Calculated properties

Formula & Symmetry & Theory & Volume [Å³ per atom] & experiment \\
\hline
Cu₂GeSe₄ & I4̄2m & PET-OMat-S (machine-learned potential) & 23 & - \\
ScGaBi₂O₆ & R3 & MACE-MPA-0 (machine-learned potential) & 13 & - \\
ordered Sn₀.₅Ge₀.₅O₂ & P4̄2₁m & CHGNet 0.3.0 (machine-learned potential) & 11 & - \\
scandium orthotantalate & C2/c & r²SCAN & 11 & - \\
ordered CdSe₀.₇₅S₀.₂₅ & P4̄3m & revPBE+D3(BJ) & 27 & - \\
W₂PN₃ & Cm & GGA-PBEsol & 11 & - \\
germanium(IV) selenide & P3̄m1 & r²SCAN+D3(BJ) & 23 & - \\
C & Fd-3m & GGA-PBEsol & 6 & volume 5.67 Å³/atom (303 K, diffraction) \\